Bi2GeO5 (Cmc21), (001)-plane biaxial strain: +3% by EV93 → computed smallest valence-to-conduction band gap at the same k-point 3.003 eV; vs experimental value: Bi2GeO5 (orthorhombic, Cmc21): optical gap = 3.35 eV (powder, nanostructure, from absorption edge near 370 nm, nanosheet microflowers, UV-vis diffuse reflectance)
BaSr3O3 (Imm2), (001)-plane biaxial strain: +1% by PBEsol+D3(BJ) (remark: doubtful: the gap is so narrow that the bands may be inverted) → hole effective mass (harmonic mean over directions) 0.526 m₀
Au2GaPb2 (Cmc21), under uniaxial strain of -1.5% in the [100] direction by DFT (PBEsol) → near-Fermi-level density of states (DOS, window half-width ≈ 0.2 eV) 0.310 states/eV per atom, strain energy Es 0.959 meV atom⁻¹, uniaxial stress σ (positive in tension) -0.850 GPa
anti-CdI2-type Ta2C, (11-20)-plane biaxial strain: -1.5% by r2SCAN meta-GGA → out-of-plane strain normal to (11-20) 1.006 %
Rb2NaCrI6 (P-3m1) by HSE06 hybrid DFT → largest local magnetic moment (spin contribution) 3.234 μB
Ru3Ni7 (C2/m) by DFT (PBEsol) (remark: without LO-TO splitting) → highest Γ-point phonon frequency 274 cm⁻¹
CuCo2CrO4 (C2/m), (001)-plane biaxial strain: +1.6% by r2SCAN meta-GGA (remark: doubtful: the run may have ended in a false, metastable or unconverged electronic or spin state) → near-Fermi-level density of states (DOS, window half-width ≈ 0.2 eV) 0.467 states/eV per atom, spin polarization P close to the Fermi level 49.78 %, largest local magnetic moment (spin contribution) 2.096 μB
Hg3Zn2Te5 (R-3m) by SG4 (remark: doubtful: it includes the strain energy of another functional's geometry) → formation enthalpy -0.09 eV/atom
La3Au2Sn4 (C2/m) by r2SCAN meta-GGA → near-Fermi-level density of states (DOS, window half-width ≈ 0.2 eV) 0.467 states/eV per atom, Hill shear modulus 32.62 GPa, Young's modulus E in the Hill approximation 83.99 GPa, Voigt-Reuss-Hill Poisson ratio ν_VRH 0.287, longitudinal sound velocity vl (polycrystalline) 3.606 km s⁻¹, transverse sound velocity vt of the polycrystalline aggregate 1.969 km s⁻¹
ZnAl2SnN4 (I-42m) by PET-MAD-S 1.6 (machine-learned potential) → formation enthalpy -0.87 eV/atom
Si5NbAl2C4 (P3m1) by DFT-LDA → computed band gap Eg 0.00 eV
CaAgPb2 (P4/nmm) by DFT (PBEsol) → density 9.089 g/cm³, average nearest-neighbor distance ⟨dNN⟩ 3.103 angstrom, cell length a 4.675 angstrom, unit-cell edge length c 9.404 angstrom, mean first-shell distance ⟨R⟩ for the Pb site 3.356 angstrom
Sr2OsBiO6 (R-3), in the unit cell of Ba2OsBiO6 by MACE-MPA-0 (machine-learned potential) → Hill shear modulus 39.28 GPa, Young's modulus E in the Hill approximation 103.0 GPa, C11 155.9 GPa, C12 69.97 GPa, C13 57.69 GPa, C33 142.0 GPa
RuIrNi2Al4 (Pmm2) by DFT (PBEsol) → formation enthalpy -0.75 eV/atom
CdZn3O4 (P-4m2), -2.25% biaxial strain in the (001) plane by HSE06 hybrid DFT → computed band gap Eg 1.77 eV; vs experimental value: CdZn3O4 (alloy, P63mc): band gap = 2.46 eV (film, near-band-edge luminescence)
Ru2IrCo3Ni2 (Pmmm), +1.5% biaxial strain in the (001) plane, other dimensions held by PET-OMat-S (machine-learned potential) → strain energy Es 7.970 meV atom⁻¹, direction-averaged in-plane stress σip (positive for tension) 6.781 GPa
Ga5ScN6 (Pmm2), on the lattice of Ga5AlN6 by PET-OMat-S (machine-learned potential) → Hill shear modulus 79.82 GPa, Young's modulus E in the Hill approximation 211.4 GPa, Voigt-Reuss-Hill Poisson ratio ν_VRH 0.325, longitudinal sound velocity vl (polycrystalline) 7.334 km s⁻¹, transverse sound velocity vt of the polycrystalline aggregate 3.737 km s⁻¹, θD from the mean sound velocity 551.3 K
NbV2Si6 (C222) by PET-OMat-S (machine-learned potential) (remark: without LO-TO splitting) → highest Γ-point phonon frequency 422 cm⁻¹
CuCd2GaSe4 (Pmn21) by HSE06 hybrid DFT → computed smallest valence-to-conduction band gap at the same k-point 1.362 eV, median energy of optical transitions 5.861 eV
CaZn2O3 (Immm), at 20 GPa by B3LYP → computed smallest valence-to-conduction band gap at the same k-point 4.554 eV
Ca4PdO6 (R-3c) by mBJ (remark: doubtful) → hole effective mass (harmonic mean over directions) 2.395 m₀
CaZrPb2O6 (F-43m), in the unit cell of CaTiPb2O6 by revM11 → computed band gap Eg 9.86 eV
ZnSe (I4/m) by DD-RSH-CAM → computed smallest valence-to-conduction band gap at the same k-point 3.003 eV; vs experimental value: ZnSe (F-43m): band gap = 2.71 eV (298 K)
GaAl4PAs4 (Imm2) by r2SCAN meta-GGA → density 3.778 g/cm³, average nearest-neighbor distance ⟨dNN⟩ 2.433 angstrom, cell length a 3.984 angstrom, unit cell dimension b 3.985 angstrom, unit-cell edge length c 28.14 angstrom, mean distance d_avg of the 4 nearest atoms from the Ga site 2.451 angstrom